DFT results

| Formula | Space group | System | Method | Remark | Result | experiment |
|---|---|---|---|---|---|---|
| In2GaNAs2 | Imm2, orthorhombic | biaxially strained by +2.4% in the (010) plane | GGA-PBE | - | longest In–neighbour distance in the first coordination sphere 2.207 Å; relative change in the (010) interplanar spacing -1.324 % | - |
| KNaTa2O6 | P4/mmm | -1.2% biaxial strain in the (110) plane | GGA-PBE | - | calculated smallest valence-to-conduction band gap at the same k-point 2.384 eV | - |
| SnPb3Ge4 | P-43m, cubic | - | r²SCAN | - | enthalpy of formation 0.19 eV per atom | - |
| AsSbSe3 | - | two-dimensional (2D) nanosheet | GGA-PBEsol | - | mean NN distance 2.719 Å; distance between the outermost atomic planes 6.633 Å; unit-cell edge length a 3.867 Å; mean As-site bond distance (CN = 6) 2.719 Å | - |
| Cd3HgTe4 | P-43m | - | Stillinger-Weber (force field) | - | V/N 33.9 Å3/atom | - |
| HfSnO4 | R-3m, rhombohedral | P = 10 GPa | HSE06@PBE | - | calculated smallest valence-to-conduction band gap at the same k-point 4.677 eV | - |
| wurtzite boron monophosphide | - | biaxially strained by -0.5% in the (0001) plane | GFN1-xTB (tight binding) | - | calculated smallest valence-to-conduction band gap at the same k-point 2.634 eV | BP (F-43m): smallest direct gap 4.25 eV (film, photo- and electroreflectance) |
| Ba2In2O5 (barium indium oxide) | I4/mmm, tetragonal | - | GGA-PBEsol | - | crystallographic density Dx 6.402 g/cc; mean NN distance 2.266 Å; unit-cell edge length a 5.972 Å; c-axis lattice parameter 8.498 Å; shortest In nearest-neighbor distance 1.986 Å | - |
| Hf4AgCu | C2/m, monoclinic | uniaxial [001] strain of -3% | MACE-MPA-0 (machine-learned potential) | - | V/N 19.5 Å3/atom | - |
| MgZn2O3 | P3m1, trigonal | biaxially strained by -1.2% in the (0001) plane | rigid-ion Morse (force field) | - | energy relative to the unstrained structure 1.882 meV/atom; mean in-plane normal stress in the tension-positive convention -2.179 GPa | - |
| InBP2 | R3m | - | PET-OMat-S (machine-learned potential) | - | enthalpy of formation 0.12 eV per atom | - |
| MoGeSi | I4mm, tetragonal | uniaxial [001] strain of -1.5% | GGA-PBEsol | - | V/N 13.9 Å3/atom | - |
| Sr2GaSbO6 | P4/mmm | on the lattice of Ba2GaSbO6 | GGA-PBE | - | mean NN distance 2.160 Å; mean Sr-site bond distance (CN = 12) 2.908 Å | - |
| ordered Hf0.5Zr0.5O2 | P2_1/m, monoclinic | biaxially strained by -0.5% in the (010) plane | WC | doubtful: the differences between the cells may be largely numerical noise or rounding | effective mass of electrons 0.82 m₀ | - |
| ScBN2 | P-6m2 | on the lattice of AlBN2 | r2SCAN+rVV10 | doubtful | density of states within about 0.4 eV of the Fermi energy 0.327 states/eV per atom | - |
| YSc2InN4 | Cm | +1.5% uniaxial strain along [100], other dimensions held | PET-OMAD-S (machine-learned potential) | - | energy relative to the unstrained structure 2.829 meV/atom; applied uniaxial stress (σ > 0 for tension) 4.875 GPa | - |
| InGa2Al3As6 | P31m, trigonal | - | r²SCAN | - | calculated band gap 1.27 eV | - |
| AlNbO4 (aluminum orthoniobate) | P2/c, monoclinic | - | GGA-PBE | doubtful | hole eff. mass (directional harmonic avg.) 2.264 m₀ | - |
| Fe2Cu9Bi2Sb | Amm2, orthorhombic | - | GGA-PBE | - | magnetic moment per atom 0.00 μB per atom | - |
| CsK2 | P6_3/mmc, hexagonal | biaxially strained by -1% in the (0001) plane | LDA | doubtful | energy relative to the unstrained structure 0.957 meV/atom | - |
| Hf5ZrC2N4 | P-3m1, trigonal | - | MACE-MPA-0 (machine-learned potential) | - | V/N 12.1 Å3/atom | - |
| BaSrTi2O6 (BST 50/50) | I4mm, tetragonal | +4.5% strain along the [100] axis, no transverse cell relaxation | GGA-PBEsol | - | mean NN distance 2.100 Å; d_min(O–first shell) 1.858 Å; longest O–neighbour distance in the first coordination sphere 2.108 Å | - |
| AlCNi3 | Pm-3m, cubic | fixed MgCNi3 cell | GGA-PBE | - | density of states within about 0.2 eV of the Fermi energy 0.449 states/eV per atom; isotropic shear modulus μ (Hill approximation) 65.28 GPa; VRH Young's modulus 173.7 GPa; stiffness matrix element C11 314.3 GPa; stiffness matrix element C12 98.71 GPa; stiffness matrix element C44 46.09 GPa | - |
| HfO2 | Pca21 | +2% uniaxial strain along [100], other dimensions held | HSE06@PBE | - | calculated band gap 6.28 eV | unstrained HfO2 (phase not stated): band gap 5.65 eV (300 K) |
| ZrWCu6 | Pmm2, orthorhombic | - | MACE-MPA-0 (machine-learned potential) | - | enthalpy of formation 0.11 eV per atom | - |
| RbKCa2F6 | Fm-3m | - | r²SCAN | - | V/N 17.5 Å3/atom | - |
| PbTeO3 (lead(II) tellurite) | P2_1/m, monoclinic | uniaxial [010] strain of -1% | SevenNet-0 (machine-learned potential) | - | energy relative to the unstrained structure 0.333 meV/atom; applied uniaxial stress (σ > 0 for tension) -0.602 GPa | - |
| body-centered cubic columbium | - | - | GGA-PBE | - | V/N 18.1 Å3/atom | volume 17.98 Å³/atom (diffraction) |
| Pd3Pb2S2 | R-3m | - | GGA-PBE | doubtful: it includes the strain energy of another functional's geometry | enthalpy of formation -0.40 eV per atom | - |
| LuAgS2 | I4_1/amd, tetragonal | biaxially strained by +1.6% in the (100) plane | PET-OMat-S (machine-learned potential) | - | V/N 21.8 Å3/atom | - |
| α-PbO2-type titanium(IV) oxide | - | - | GGA-PBEsol | - | hole eff. mass (directional harmonic avg.) 1.480 m₀ | TiO2 (anatase, I41/amd): hole mass 0.8 m_e |
| high quartz (silicon(IV) oxide) | - | biaxially strained by -2% in the (0001) plane | non-SCC DFTB (tight binding) | - | energy relative to the unstrained structure 4.477 meV/atom; mean in-plane normal stress in the tension-positive convention -2.744 GPa | - |